First-principles data

crystal & symmetry & theory & result & observed \\
\hline
trigonal GeBi4Te7 & P-3m1 & DFT-r2SCAN & theoretical smallest direct gap 0.622 eV & band gap = 0.21 eV (powder, temperature dependence of resistivity in the intrinsic region) \\
PbAl2ZrO6 & P4/mmm & SevenNet-0 (machine-learned potential) & volume 10.5 Å³ per atom & - \\